Simulation summary

Crystal, Space group, measured, Functional, Remark, Result
tetragonal Cr1 F6 Rb2 Zn1, "P4/mmm, #123", -, DFT (PBEsol), the magnetic order is undecided, highest magnetic moment on any atom 3.16 μB; magnetisation μ0M 0.33 T; absolute spin polarisation at the Fermi level 98 %; ferromagnetic stabilization energy relative to the lowest competing magnetic order 0.0 meV per magnetic atom
NiScF6, R-3, -, r2SCAN+U, -, highest magnetic moment on any atom 2.27 μB; magnetisation μ0M 0.00 T; ferromagnetic stabilization energy relative to the lowest competing magnetic order -3 meV per magnetic atom
tetragonal Ba1 F1 Rh1 Sb1, "P4/nmm, #129", -, r2SCAN meta-GGA, the magnetic order is undecided, highest magnetic moment on any atom 0.28 μB; magnetisation μ0M 0.04 T; absolute spin polarisation at the Fermi level 5 %; ferromagnetic stabilization energy relative to the lowest competing magnetic order 0.0 meV per magnetic atom
orthorhombic Cu1 K1 Mn1 S2, "Cccm, #66", -, r2SCAN meta-GGA, -, highest magnetic moment on any atom 3.87 μB; magnetisation μ0M 0.00 T; ferromagnetic stabilization energy relative to the lowest competing magnetic order -316 meV per magnetic atom
rhombohedral H1 Ni1 O2, "R-3m, #166", -, r2SCAN meta-GGA, -, highest magnetic moment on any atom 1.33 μB; magnetisation μ0M 0.35 T; absolute spin polarisation at the Fermi level 100 %; ferromagnetic stabilization energy relative to the lowest competing magnetic order 9 meV per magnetic atom
hexagonal Fe3 Tc1 Zr2, "P6_3/mmc, #194", -, r2SCAN meta-GGA, -, highest magnetic moment on any atom 2.58 μB; magnetisation μ0M 0.00 T; absolute spin polarisation at the Fermi level 0.0 %; ferromagnetic stabilization energy relative to the lowest competing magnetic order -19 meV per magnetic atom
orthorhombic Al1 Ba1 N3 Np1, "Cmcm, #63", -, r2SCAN meta-GGA, -, highest magnetic moment on any atom 2.64 μB; magnetisation μ0M 0.00 T; ferromagnetic stabilization energy relative to the lowest competing magnetic order -1 meV per magnetic atom
hexagonal Bi2 Mn2 Pd1, "P6_3mc, #186", -, r2SCAN meta-GGA, -, highest magnetic moment on any atom 4.28 μB; magnetisation μ0M 0.85 T; absolute spin polarisation at the Fermi level 30 %; ferromagnetic stabilization energy relative to the lowest competing magnetic order 67 meV per magnetic atom
hexagonal Eu1 Mg1 Pd2, "P6_3/mmc, #194", -, DFT (PBE), -, highest magnetic moment on any atom 6.66 μB; magnetisation μ0M 0.00 T; absolute spin polarisation at the Fermi level 0.0 %; ferromagnetic stabilization energy relative to the lowest competing magnetic order -2 meV per magnetic atom
cubic perovskite LiEuH3, -, -, r2SCAN meta-GGA, -, highest magnetic moment on any atom 6.76 μB; magnetisation μ0M 1.58 T; ferromagnetic stabilization energy relative to the lowest competing magnetic order 26 meV per magnetic atom
GdRh3B, Pm-3m, "saturation moment per atom 1.384 μB (cubic perovskite, powder, in a saturating field, SQUID magnetometry)", r2SCAN meta-GGA, -, highest magnetic moment on any atom 7.06 μB; magnetisation μ0M 1.00 T; absolute spin polarisation at the Fermi level 15 %; ferromagnetic stabilization energy relative to the lowest competing magnetic order 15 meV per magnetic atom
MnOsIr3, Cm, -, r2SCAN meta-GGA, -, highest magnetic moment on any atom 3.40 μB; magnetisation μ0M 0.00 T; absolute spin polarisation at the Fermi level 0.0 %; ferromagnetic stabilization energy relative to the lowest competing magnetic order -95 meV per magnetic atom